Calculations on GaAlN2 (space group R3m, #160) (biaxial ε_∥ = -0.8%, (0001) plane) with PET-MAD-S 1.6 (machine-learned potential) yield a volume of 10.8 Å³/atom.

Calculations on MoAlB MAB phase (space group Cmcm) with PBEsol (remark: without LO-TO splitting) yield a top optical phonon of 777 cm-1.

Calculations on cubic K2SiF6 (space group Fm-3m) (at 3 GPa) with HSE06@PBE yield a calculated smallest direct gap of 10.40 eV. In the lab, K2SiF6 (Fm-3m) at ambient pressure shows an optical gap of 9.6 eV (powder, 7.3 K, exciton peak in synchrotron VUV luminescence excitation spectrum).

Calculations on hexagonal close-packed zinc metal with PBEsol yield a volume of 14.2 Å³/atom. When it is measured, the volume is 15.21 Å³/atom (diffraction).